First-principles data

hexagonal Y5Pb3 intermetallic (P63/mcm) by revTPSS → E_f -0.7 eV/atom [measured: formation enthalpy -518.4 kJ/mol (high-temperature direct synthesis calorimetry)]
monoclinic Cu2GeS3TeZn (Cm) by r2SCAN → E_f -0.4 eV/atom
cubic TiTa2Mo intermetallic (F-43m) by r2SCAN → E_f 0.0 eV/atom
Ta3MoS8 (P63/mmc) by r²SCAN+rVV10 → E_f -1.1 eV/atom
monoclinic LiCd2InS4 (lithium cadmium indium sulfide) (Cm) by HSE06 → E_f -0.9 eV/atom
tetragonal GaN4PZn2 (I-4) by HSEsol → E_f -0.6 eV/atom
tetragonal BiScSe (bismuth scandium selenide) (P4/nmm) by r2SCAN → E_f -1.2 eV/atom
Pd32N (P-43m), no spin by r2SCAN → E_f 0.0 eV/atom
tetragonal In2S4Te (P42/mcm) by r2SCAN → E_f -0.5 eV/atom
tetragonal K4Nb3O10 (potassium niobium oxide) (I4/mmm) by r2SCAN → E_f -2.6 eV/atom
cubic InBi intermetallic (F-43m) by r²SCAN+rVV10 → E_f 0.0 eV/atom
SrGa2Te2Se2 (Cccm) by r²SCAN+rVV10 → E_f -1.0 eV/atom
monoclinic Hf5TiC5 (hafnium titanium carbide) (C2/m) by r2SCAN → E_f -0.9 eV/atom
tetragonal Hf3O8Si (I-42m) by r2SCAN → E_f -3.6 eV/atom
Y2RuIn (Fm-3m) by r2SCAN → E_f -0.4 eV/atom
Ba8PtO2 (C2/m) by r2SCAN → E_f -1.2 eV/atom
orthorhombic CuScSnS3 (copper scandium tin sulfide) (Cmc21) by r2SCAN → E_f -1.1 eV/atom
Cs2Cu2TiTe4 (C222) by r²SCAN+rVV10 → E_f -0.9 eV/atom
LaTh3S4 (C2/m) by r2SCAN → E_f -2.1 eV/atom
MgCdPo2 (R3m) by r²SCAN+rVV10 → E_f -0.5 eV/atom
Re2N (P63/mmc) by LDA → E_f -0.2 eV/atom [measured: Re2N (phase not stated): formation enthalpy 1 kcal/mol (298 K)]
Cs8Cu16PtV7Se32 (P1) by r²SCAN+rVV10 → E_f -0.8 eV/atom
tetragonal LaMg4Ni2 intermetallic (P42/mnm) by r2SCAN → E_f -0.1 eV/atom
orthorhombic Tl2Cu2SnTe4 (thallium copper tin telluride) (Ibam) by HSE06 → E_f -0.3 eV/atom